Experiment gives unstrained AuSn4 (Aea2) a volume of 24.84 Å³/atom (diffraction).
Task: estimate the PET-MAD-S 1.6 (machine-learned potential) result for η-AuSn4 [Ccce] (+0.75% biaxial strain in the (010) plane).
Answer: cell volume per atom 26 Å³/atom

When unstrained TaN (P-62m) is measured, the volume is 11.34 Å³/atom (diffraction).
Q: What does DFT (r2SCAN) give for ε-tantalum nitride [P6̄2m, no. 189] ((101̄0) biaxial strain, ε = +1.5%)?
A: The cell volume per atom is 12 Å³/atom.

Q: What does DFT (PBEsol) give for InGaAlAs₃ [Fdd2, no. 43]?
A: The cell volume per atom is 25 Å³/atom.

Q: What does DFT (PBE) give for Sn₃SiO₈ [R3̄, no. 148] (+2% [112̄0] uniaxial strain)?
A: The cell volume per atom is 11 Å³/atom.

Q: What does PET-MAD-S 1.6 (machine-learned potential) give for In2ScAlN4 [P3m1]?
A: The cell volume per atom is 14 Å³/atom.

Q: What does DFT (PBEsol) give for KNaFeF₄ [I4mm, no. 107] (under 3 GPa pressure)?
A: The cell volume per atom is 14 Å³/atom.

Task: estimate the DFT (PBEsol) result for PbSn4Se5 [I4/mmm].
Answer: cell volume per atom 27 Å³/atom

Q: What does DFT (r2SCAN) give for TiVGe₄ [F222, no. 22]?
A: The cell volume per atom is 15 Å³/atom.

Task: estimate the DFT (LDA) result for NbPtS2Se2 [C2/m].
Answer: cell volume per atom 20 Å³/atom

Task: estimate the DFT (r2SCAN) result for KLaTi₂O₆ [Amm2, no. 38].
Answer: cell volume per atom 12 Å³/atom

Q: What does MACE-MPA-0 (machine-learned potential) give for Ba₂TiPbO₆ [P4/mmm, no. 123] (under 10 GPa pressure)?
A: The cell volume per atom is 14 Å³/atom.

When LiCl (Fm-3m) at ambient pressure is measured, the volume is 17.00 Å³/atom (diffraction).
Q: What does CHGNet 0.3.0 (machine-learned potential) give for B1 lithium chloride (under 4.5 GPa pressure)?
A: The cell volume per atom is 15 Å³/atom.

Q: What does MACE-MPA-0 (machine-learned potential) give for CTi₃O₈ [R3m, no. 160]?
A: The cell volume per atom is 20 Å³/atom.

Experiment gives SnClF (Pnma) a volume of 22.59 Å³/atom (diffraction).
Task: estimate the DFT (LDA) result for SnClF [P63/mmc].
Answer: cell volume per atom 30 Å³/atom

In the lab, Pd (Fm-3m) shows a volume of 14.71 Å³/atom (diffraction).
Q: What does MEAM (force field) give for Pd [Fm-3m]?
A: The cell volume per atom is 15 Å³/atom.

Q: What does DFT (PBEsol) give for SrCaHf₂O₆ [Fm3̄m, no. 225]?
A: The cell volume per atom is 14 Å³/atom.

Q: What does DFT (PBEsol) give for CaLaPd₄Ge₄ [C2/m, no. 12] (-1.5% [010] uniaxial strain)?
A: The cell volume per atom is 19 Å³/atom.

Q: What does PBE+U give for Tb₃Eu₂In₃ [P6₃/mcm, no. 193]?
A: The cell volume per atom is 31 Å³/atom.

Experimentally, AgF (Fm-3m) has a volume of 14.89 Å³/atom (diffraction).
Q: What does SCAN give for rock-salt silver(I) fluoride [Fm3̄m, no. 225]?
A: The cell volume per atom is 15 Å³/atom.

Task: estimate the LDA+U result for Pb2ZrTiO6 [Pmm2] (+1.5% biaxial strain in the (010) plane).
Answer: cell volume per atom 13 Å³/atom

Q: What does MACE-MPA-0 (machine-learned potential) give for Cu2TaNbO6 [R3]?
A: The cell volume per atom is 11 Å³/atom.

Task: estimate the optB88-vdW result for half-Heusler TiPdSn [F-43m].
Answer: cell volume per atom 20 Å³/atom

Task: estimate the DFT (PBEsol) result for Fe₅Pt₂Ni₃ [P2/m, no. 10].
Answer: cell volume per atom 12 Å³/atom

Q: What does optB88-vdW give for RuCuAl4 [I422] (+1% uniaxial strain along [110])?
A: The cell volume per atom is 16 Å³/atom.

Q: What does SevenNet-l3i5 (machine-learned potential) give for cadmium hafnate [C2/m, no. 12]?
A: The cell volume per atom is 14 Å³/atom.

In experiments on unstrained FeSb2S4 (Pnma), the volume is 21.77 Å³/atom (diffraction).
Task: estimate the PET-OMAD-S (machine-learned potential) result for berthierite (FeSb₂S₄) [Pnma, no. 62] ((001) biaxial strain, ε = +1.2%).
Answer: cell volume per atom 19 Å³/atom

In the lab, unstrained SnS (Pnma) shows a volume of 24.31 Å³/atom (diffraction).
Q: What does rev-vdW-DF2 give for β-tin monosulfide (+1.6% [001] uniaxial strain)?
A: The cell volume per atom is 24 Å³/atom.

Q: What does revPBE+D3(BJ) give for Cd₂SSe [Cm, no. 8]?
A: The cell volume per atom is 27 Å³/atom.

Task: estimate the LAK result for cesium silver antimony iodide [P4/mmm, no. 123].
Answer: cell volume per atom 46 Å³/atom

Task: estimate the PET-MAD-S 1.6 (machine-learned potential) result for Ta₃VO₁₀ [Amm2, no. 38].
Answer: cell volume per atom 16 Å³/atom

When CaO (Fm-3m) is measured, the volume is 13.95 Å³/atom (298 K, diffraction).
Task: estimate the DFT (PBE) result for rock-salt CaO [Fm-3m].
Answer: cell volume per atom 14 Å³/atom

Task: estimate the PBE+U result for Pt₂V₂O₇ [Fd3̄m, no. 227].
Answer: cell volume per atom 11 Å³/atom